CaGeO₃ perovskite (space group #62), (100) plane strained biaxially by -2.25%, remaining dimensions unchanged by GW (G₀W₀@HSE06) -> calculated Eg (direct) 5.810 eV
ZrPbO₃ (space group #11), at p = 4 GPa by DD-RSH-CAM -> calculated Eg (direct) 4.564 eV
AlB₂N₃ (space group #186), -0.5% isotropic strain within the (0001) plane by DD-RSH-CAM -> calculated Eg (direct) 7.425 eV
ordered PbS₀.₅Se₀.₅ (space group #141) by WC (remark: doubtful: the gap is so narrow that the bands may be crossed or inverted) -> calculated Eg (direct) 0.099 eV [lab value: PbS0.5Se0.5 (alloy, Fm-3m): band gap = 0.33 eV (300 K)]
ordered Hf₀.₅Zr₀.₂₅Ti₀.₂₅O₂ (space group #35), -1.2% isotropic strain within the (001) plane by DFT-HSE06 -> calculated Eg (direct) 4.375 eV, E_strain 4.190 meV per atom, direction-averaged in-plane stress σip (positive for tension) -4.715 GPa
GaIn₂P₂As (space group #8) by HSE12+SOC -> calculated Eg (direct) 1.396 eV
F (space group #64) by TASK -> calculated Eg (direct) 4.573 eV
Ba₃As₂ (space group #164) by DD-RSH-CAM -> calculated Eg (direct) 1.192 eV